Simulation summary

FeCuSi2 (space group No. 31) by PET-OMat-S (machine-learned potential) (remark: doubtful: it relaxed to a cell whose proportions differ from the given one's by over 8%; without LO-TO splitting) -> highest optical phonon frequency at Γ 409 1/cm
fluorite-type CoSi2, -0.5% uniaxial strain along [111] by PET-OMAD-S (machine-learned potential) (remark: without LO-TO splitting) -> highest optical phonon frequency at Γ 343 1/cm
Mg2Zn2Se3Te (space group Pm) by PET-OMAD-S (machine-learned potential) (remark: without LO-TO splitting) -> highest optical phonon frequency at Γ 299 1/cm
Ge-II by MACE-MPA-0 (machine-learned potential) (remark: without LO-TO splitting) -> highest optical phonon frequency at Γ 131 1/cm [measured: Ge (diamond cubic, Fd-3m): highest zone-centre phonon = 300.5 cm⁻¹ (300 K, micro-Raman spectroscopy)]
ScCl3 (space group No. 148), +1.5% biaxial strain in the (0001) plane by PBE+D3(BJ) (remark: without LO-TO splitting) -> highest optical phonon frequency at Γ 341 1/cm
LiGaS2 (space group No. 156) by GGA-PBEsol (remark: without LO-TO splitting) -> highest optical phonon frequency at Γ 472 1/cm
rock salt RbI by GGA-PBE (remark: without LO-TO splitting) -> highest optical phonon frequency at Γ 65 1/cm [measured: RbI (Fm-3m): highest zone-centre phonon = 76 cm⁻¹ (film, far-infrared transmission)]
Mg2AlTaO6 (space group No. 225) by GGA-PBE (remark: without LO-TO splitting) -> highest optical phonon frequency at Γ 935 1/cm
Ge5S2Se3 (space group No. 166) by PET-OMat-S (machine-learned potential) (remark: without LO-TO splitting) -> highest optical phonon frequency at Γ 240 1/cm
CuNdO2 (space group I41/amd) by MACE-MPA-0 (machine-learned potential) (remark: without LO-TO splitting) -> highest optical phonon frequency at Γ 479 1/cm
IrO2 (space group P42/mnm) by GGA-PBEsol (remark: without LO-TO splitting) -> highest optical phonon frequency at Γ 750 1/cm [measured: highest zone-centre phonon = 752 cm⁻¹ (rutile, Raman scattering)]
AuBiS2 (space group No. 156) by MACE-MPA-0 (machine-learned potential) (remark: without LO-TO splitting) -> highest optical phonon frequency at Γ 185 1/cm